First-principles data

Within r2SCAN+rVV10, AuOH (Fddd) is found to have a cell volume per atom of 11.0 A^3/atom.

Within SevenNet-l3i5 (machine-learned potential), alpha-gallium(III) arsenate (P3121) is found to have a cell volume per atom of 14.6 A^3/atom. As measured, it has a volume of 13.61 Å³/atom (173 K, diffraction).

ordered NiGe0.25Si0.75 (Pm) was studied in PET-OMat-S (machine-learned potential), where its cell volume per atom equals 12.5 A^3/atom.

Bi2Sb2S3Te3 (Cm) (-2% biaxial strain in the (010) plane) was studied in MACE-MPA-0+D3(BJ) (machine-learned potential), where its cell volume per atom equals 28.2 A^3/atom.